Computed values

MS2 gives B2 TiZn a theoretical Eg of 0.00 eV. GW (G0W0 from LDA) predicts that K₂Te [Fm3̄m] has a theoretical Eg of 3.49 eV. HSE06@PBE predicts that ordered In₁.₅Ga₀.₅O₃ [R3] ((0001) plane strained biaxially by -1%) has a theoretical Eg of 3.02 eV. DFT-PBEsol predicts that LuYO3 [P3m1] (remark: doubtful) has a theoretical Eg of 4.31 eV. HSE06@PBE predicts that Cd₂Zn₂Se₃Te [Cm] ((001) plane strained biaxially by -3%) has a theoretical Eg of 0.98 eV. HSE06@PBE gives zinc-blende ZnSe [F-43m] (+2% biaxial strain in the (111) plane) a theoretical Eg of 1.87 eV. As measured, ZnSe (F-43m) has a band gap of 2.7 eV (p-type). HSE06@PBE gives MoO₃ [Pna2₁] ([001], [010] shear strain component = +1.5%) a theoretical Eg of 3.17 eV. When unstrained MoO3 (Pnma) is measured, the optical gap is 3.05 eV (direct edge, optical spectra). DFT (LDA) gives Tl₂InI₃ [Cmmm] a theoretical Eg of 0.55 eV. RPBE predicts that CaHfO₂S [P4/mmm] (under 6 GPa pressure) has a theoretical Eg of 2.10 eV. HSE06@PBE gives BaSrHf2O6 [P4/mmm] a theoretical Eg of 5.40 eV. DFT-PBEsol predicts that cubic AgNbO₃ has a theoretical Eg of 1.37 eV. When AgNbO3 (phase not stated) is measured, the band gap is 2.7 eV. HSE06@PBE gives ordered Sn₀.₂₅Si₀.₇₅O₂ [P2/m] (-0.75% uniaxial strain parallel to [001]) a theoretical Eg of 5.04 eV. HSE06@PBE predicts that Ca4CSeI2 [C2/m] (on the lattice of Ca4CTeI2) has a theoretical Eg of 1.86 eV. DFT-r2SCAN gives WMoCSi [P3m1] (+2% biaxial strain in the (0001) plane) a theoretical Eg of 0.00 eV. HSE06@PBE gives Al3PAs2 [I-4m2] (+1.5% uniaxial strain along [100]) a theoretical Eg of 2.01 eV. DFT-PBE gives WO3 [Pm-3m] (-3% uniaxial strain along [110], other dimensions held) a theoretical Eg of 0.57 eV. In experiments on unstrained WO3 (phase not stated), the band gap is 2.8 eV (indirect, approximate). PBE0 predicts that rhombohedral BaTiO₃ (remark: doubtful: the step to a band edge, which was taken from another method's bands, may not hold here) has a theoretical Eg of 4.51 eV. Experimentally, BaTiO3 (perovskite, P4mm) has a band gap of 3.3 eV (approximate). PBE0 gives Cu2InGaO4 [P-3m1] (+2.4% biaxial strain in the (0001) plane, other dimensions held) a theoretical Eg of 2.23 eV. DFT-PBE predicts that NaTaO₃ [R3c] has a theoretical Eg of 2.87 eV. Experiment gives NaTaO3 (perovskite, Pnma) a band gap of 4.0 eV (approximate). DFT-HSE06 gives wurtzite MgTe [P6₃mc] ((0001) biaxial strain, ε∥ = +1%, ε⊥ = 0) a theoretical Eg of 3.01 eV. In the lab, unstrained MgTe (β, wurtzite, P63mc) shows a band gap of 3.49 eV (direct). DFT-HSE06 predicts that GaPO4 [I-4] has a theoretical Eg of 6.55 eV. Measurements on GaPO4 (P3121) find a band gap of 7.1 eV. HSEsol gives GeZr₂O₆ [C222] a theoretical Eg of 6.07 eV. GW (G0W0 from PBE) gives rock-salt NaF ((001) plane strained biaxially by -1%) a theoretical Eg of 10.99 eV. Experiment gives unstrained NaF (Fm-3m) a band gap of 11.5 eV. DFT-r2SCAN gives Ce₂GaSb₄As [I4mm] ((001) biaxial strain, ε∥ = -3.6%, ε⊥ = 0) a theoretical Eg of 0.00 eV.